{"compound": "orthorhombic holmium ferrite", "method": "B3LYP", "remark": "of the electrons alone, at long wavelengths", "refractive index": 2.30, "birefringence": 0.0620, "experimental value": "size of the birefringence = 0.042 (orthorhombic perovskite, at 633 nm)"}
{"compound": "CdNa2Ge2S6", "space_group": "Cc", "method": "r2SCAN+rVV10", "volume [Å³ per atom]": 23.7, "experimental value": "volume = 23.93 Å³/atom (293 K, diffraction)"}
{"compound": "PrB6 (praseodymium hexaboride)", "space_group": "Pm-3m", "method": "r2SCAN-L", "volume [Å³ per atom]": 10.1, "experimental value": "volume = 10.00 Å³/atom (diffraction)"}
{"compound": "niobium iron antimonide half-Heusler", "method": "r2SCAN0", "spin moment of Nb [μB]": 1.24, "spin moment of Fe [μB]": 2.07}
{"compound": "In6S7 (hexaindium heptasulfide)", "space_group": "P21/m", "method": "r2SCANh", "volume [Å³ per atom]": 23.3, "experimental value": "volume = 22.86 Å³/atom (diffraction)"}
{"compound": "vulcanite cupric telluride", "method": "SCAN", "formation energy [eV per atom]": -0.10, "experimental value": "formation enthalpy = -23.5 kJ/mol, or -0.122 eV per atom (give or take 0.016, at 298 K, from the electromotive force of cells)"}
{"compound": "CsCl-type iron monoaluminide", "method": "PBE0", "remark": "in its own antiferromagnetic order", "net magnetic moment [μB per atom]": 0.00}
{"compound": "KPb2Cl5 (potassium lead chloride)", "space_group": "P21/c", "method": "HSEsol", "remark": "it relaxed far from the starting structure", "theoretical least direct gap [eV]": 4.65, "experimental value": "band gap = 4.79 eV (monoclinic)"}
{"compound": "cadmoindite (cadmium thioindate)", "method": "HSE06", "electronic permittivity": 6.08, "experimental value": "electronic permittivity = 6.5"}
{"compound": "h-yttrium manganate", "space_group": "P63cm", "method": "r2SCAN+rVV10", "volume [Å³ per atom]": 12.2, "experimental value": "volume = 12.49 Å³/atom (diffraction)"}
{"compound": "SnSr2S3F2", "space_group": "Pnma", "system": "using the r²SCAN-relaxed structure", "method": "r2SCANh", "theoretical band gap [eV]": 3.18, "experimental value": "SnSr2S3F2 (orthorhombic): band gap = 3.06 eV"}
{"compound": "B2 caesium iodide", "method": "BEEF-vdW", "remark": "without LO-TO splitting", "highest zone-center phonon frequency [cm⁻¹]": 48, "experimental value": "highest zone-centre phonon = 63.7 cm⁻¹ (give or take 1.7)"}
{"compound": "Heusler SnHfNi2", "method": "PBEsol", "volume [Å³ per atom]": 14.9, "experimental value": "volume = 15.19 Å³/atom (diffraction)"}
{"compound": "Ni3TeO6 (trinickel tellurate)", "space_group": "R3", "method": "PBE0", "theoretical least direct gap [eV]": 4.35, "experimental value": "optical gap = 2.6 eV (roughly, the onset of strong interband transitions, at 4.2 and 300 K, from optical transmittance, on a single crystal)"}
{"compound": "orthorhombic gadolinium ferrite", "method": "revPBE+D3", "remark": "the highest polar mode's", "TO phonon at Γ [cm⁻¹]": 514}
{"compound": "RhHf", "space_group": "Pm-3m", "method": "optB88-vdW", "spin moment of Rh [μB]": 0.00}
{"compound": "SrMgSnSe4", "space_group": "Fdd2", "method": "revPBE", "lattice constant a [Å]": 22.409, "lattice constant b [Å]": 22.677, "lattice constant c [Å]": 13.683, "experimental value": "a = 21.76, b = 21.858, c = 13.406 Å (293 K, diffraction, on the paper's own axes)"}
{"compound": "FeGe2", "space_group": "I4/mcm", "method": "BEEF-vdW", "formation energy [eV per atom]": 0.00}
{"compound": "YAlO3 (yttrium monoaluminate)", "space_group": "Pnma", "method": "LDA", "electronic permittivity": 4.13, "experimental value": "electronic permittivity = 3.677 (orthorhombic distorted perovskite (Pbnm), single crystal, along a, 300 K, spectroscopic ellipsometry)"}
{"compound": "V2GeC", "space_group": "P63/mmc", "method": "optB86b-vdW", "volume [Å³ per atom]": 11.7}
{"compound": "H4B2O4 (tetrahydroxydiborane)", "space_group": "P21/c", "method": "rVV10", "lattice constant a [Å]": 7.284, "lattice constant b [Å]": 7.658, "lattice constant c [Å]": 6.924, "cell angle β [degrees]": 114.80}
{"compound": "cubic cesium hexabromostannate(IV)", "method": "r2SCAN+D3", "formation energy [eV per atom]": -1.46}
{"compound": "BaV2O6·H2O", "space_group": "P212121", "method": "B3LYP", "remark": "it relaxed far from the starting structure", "elastic constant C33 [GPa]": 19.2, "elastic constant C44 [GPa]": 9.0, "elastic constant C66 [GPa]": 23.0}
{"compound": "Ga4SnS7", "space_group": "Pc", "method": "HSE06+D3", "lattice constant a [Å]": 7.211, "lattice constant b [Å]": 6.292, "lattice constant c [Å]": 12.305, "cell angle β [degrees]": 106.74, "experimental value": "a = 7.269, b = 6.361, c = 12.408 Å (293 K, X-ray diffraction, on the paper's own axes)"}
{"compound": "CuN3 (cuprous azide)", "space_group": "I41/a", "method": "HSEsol", "volume [Å³ per atom]": 14.4}
{"compound": "ThRh3", "space_group": "Pm-3m", "method": "BLYP", "lattice constant a [Å]": 4.212, "experimental value": "a = 4.11 Å (AuCu3 type, polycrystal, 298 K, about 2% off stoichiometry, Rh-poor, X-ray powder diffraction)"}
{"compound": "La5Ge3", "space_group": "P63/mcm", "method": "vdW-DF2", "volume [Å³ per atom]": 33.0}
{"compound": "NiPS3 (nickel hexathiohypodiphosphate)", "space_group": "C2/m", "method": "MS2", "theoretical band gap [eV]": 1.89, "experimental value": "optical gap = 1.8 eV (roughly, the onset of absorption above weak d–d peaks, between 10 and 400 K, by spectroscopic ellipsometry, on a single crystal)"}
{"compound": "CdP4 (cadmium tetraphosphide)", "space_group": "P21/c", "method": "revPBE+D3", "volume [Å³ per atom]": 19.5, "experimental value": "volume = 20.67 Å³/atom (diffraction)"}
{"compound": "demicheleite-(I) (bismuth thioiodide)", "method": "vdW-DF2", "theoretical band gap [eV]": 1.61, "experimental value": "band gap = 1.63 eV (band-edge photoluminescence peak at room temperature)"}
{"compound": "vacancy-ordered double perovskite cesium hexabromotellurate(IV)", "space_group": "Fm-3m", "method": "revTPSS", "lattice constant a [Å]": 11.179, "experimental value": "a = 10.919 Å (cubic)"}
{"compound": "MnIrSn", "space_group": "F-43m", "method": "rev-vdW-DF2", "volume [Å³ per atom]": 19.0, "experimental value": "volume = 19.69 Å³/atom (diffraction)"}